Simulation summary

formula, symmetry, system, functional, remark, result, experimental value
normal spinel ZFO, -, -, PBE+U, -, ΔHf -1.75 eV atom⁻¹, "formation enthalpy -1.759 eV/atom (298.15 K, assessed experimental thermochemistry)"
CuPt-ordered InGaSb₂, -, -, MACE-MPA-0 (machine-learned potential), -, bulk modulus 45 GPa, -
GeSi₃, "R3m, No. 160", -2% equibiaxial strain in (0001), PBEsol, -, "average in-plane normal stress (+ tensile, − compressive) -4.400 GPa", -
Hf2TaSiO8, P-4m2, at 1.5 GPa, PBEsol, -, density of states within about 0.4 eV of the Fermi energy 0.209 states/eV per atom, -
monoclinic hafnium dioxide, -, +3% equibiaxial strain in (001), HSE06@PBE, -, calculated Eg^dir 5.837 eV, "unstrained HfO2 (monoclinic, P21/c): smallest direct gap 5.61 eV (powder, 300 K, diffuse reflectance)"
GeC₇, "P-43m, No. 215", -, PBE, -, cell volume per atom 7.3 Å³/atom, -
B4N3P, P-6m2, -, PBE+D3(BJ), -, cell volume per atom 10.7 Å³/atom, -
ScAuGe, P63mc, +3% biaxial strain in the (11-20) plane, r2SCAN, -, (11-20) out-of-plane strain -2.730 %, -
TiIrCoNi, "Pmmm, No. 47", -, PBE, -, ΔHf -0.49 eV atom⁻¹, -
Mg₂CdZnSe₄, "Pm, No. 6", +2% axial strain in the [100] direction, PBE, -, longest Se–X distance (X = first-shell neighbor) 2.702 Å; average transverse strain -0.566 %, -
Hf₂GeO₆, "P-3m1, No. 164", -, PBEsol, doubtful, electron effective mass 0.83 m_0, -
Mg₂Pb₃S₄Se, "Imm2, No. 44", -, PBEsol, -, directionally averaged hole effective mass (harmonic mean) 0.369 m_0, -
AuSn₂, "Fm-3m, No. 225", -, PBE, -, density of states within about 0.2 eV of the Fermi energy 0.566 states/eV per atom, -
RhCo₄Ni, "Cm, No. 8", "(001) in-plane biaxial strain of +3%, no out-of-plane cell relaxation", PBE, doubtful, energy relative to the unstrained structure 27.61 meV atom⁻¹, -
HfSe₂ (hafnium(IV) selenide), -, freestanding sheet, LDA, -, lattice parameter along the a axis 3.679 Å; mean nearest-neighbor separation 2.636 Å; thickness t measured between outermost atomic centres 3.121 Å; minimum first-shell distance around Se 2.636 Å; longest Se–X distance (X = first-shell neighbor) 2.636 Å, -
GaTe (gallium(II) telluride), -, freestanding sheet, WC, -, electron effective mass 0.27 m_0, -
KLaTiNbO6, F-43m, -, PBEsol, -, cell volume per atom 12.3 Å³/atom, -
Al₂PAs, "R3m, No. 160", -, rSCAN, -, cell volume per atom 21.6 Å³/atom, -
M'-dysprosium orthotantalate, -, "(010) in-plane biaxial strain of +2%, no out-of-plane cell relaxation", PBEsol, -, magnetic moment per atom 0.83 μB per atom, -
MgCdZn₂O₄, "Pm, No. 6", +2% axial strain in the [001] direction, LDA, -, calculated VBM–CBM gap 0.69 eV, -
Hf2Zr2Ti3N7, R3m, -, r2SCAN+rVV10, -, calculated VBM–CBM gap 0.00 eV, -
CdHgTe₂, "P-4m2, No. 115", -, PBEsol, -, cell volume per atom 34.4 Å³/atom, -
KYSn₂O₆, "I-42m, No. 121", -, AM05, doubtful: it includes the strain energy of another functional's geometry, ΔHf -2.05 eV atom⁻¹, -
CdI2-type MgBr2, P-3m1, -0.5% biaxial strain in the (0001) plane, PET-OMat-S+D3(BJ) (machine-learned potential), -, cell volume per atom 26.1 Å³/atom, -